Q: What does PBE+D3(BJ) give for a neutral Sb vacancy (site 3 of 3) in Bi1 Sb3 Se2 Te4 in Cm, No. 8 (30-atom cell) (remark: doubtful)?
A: The net spin moment of the cell is 0.000 μB and the largest spin moment on one atom is 0.000 μB.

Task: estimate the DFT (PBEsol) result for the (001) facet of zirconium dodecaboride (ZrB$_{12}$) in Fm$\bar{3}$m, No. 225 (3.7 Å film).
Answer: surface energy 3.9 J/m2

Q: What does PET-OMAD-S (machine-learned potential) give for Hf1 N2 Zr1 in Pmmn, No. 59?
A: The bulk modulus is 235 GPa.

Task: estimate the r2SCAN meta-GGA result for the (100) surface of PdSn in Pnma (9.1 Å film).
Answer: surface energy 1.3 J/m2

Task: estimate the DFT (PBE) result for RbAuO2 in Cmcm.
Answer: calculated smallest direct gap 1.948 eV

Q: What does r2SCAN meta-GGA give for a (001)-oriented rock-salt scandium(III) nitride surface (8.9 Å film)?
A: The electron affinity is 3.2 eV.

Q: What does WC give for a (100)-oriented Ag1 Cs1 F3 surface in I4/mcm, No. 140 (9.5 Å film) (remark: doubtful: it includes the strain energy of another functional's geometry)?
A: The surface energy is 0.3 J/m2.

Task: estimate the EAM (force field) result for L12 Cu$_{3}$Ag in Pm$\bar{3}$m, No. 221.
Answer: bulk modulus 146 GPa

Q: What does optB86b-vdW give for neutral interstitial F in Ga2 S1 Se1 in P$\bar{6}$m2, No. 187 (32-atom cell) (remark: doubtful)?
A: The net spin moment of the cell is 0.433 μB and the largest spin moment on one atom is 0.015 μB.

Q: What does DFT (PBEsol) give for a neutral P antisite on the As site in As1 Cr1 P1 in C2/m, No. 12 (36-atom cell)?
A: The density of states within about 0.4 eV of the Fermi level is 0.371 states/eV per atom.

Q: What does DFT (PBEsol) give for a (11$\bar{2}$0)-oriented As3 Ga2 In3 P2 surface in R3m, No. 160 (6.2 Å film)?
A: The calculated smallest direct gap is 0.637 eV.

Q: What does GW (G0W0@PBE) give for alpha-CsCl in Pm-3m?
A: The calculated band gap is 7.8 eV.
When CsCl (Pm-3m) is measured, the band gap is 8.3 eV.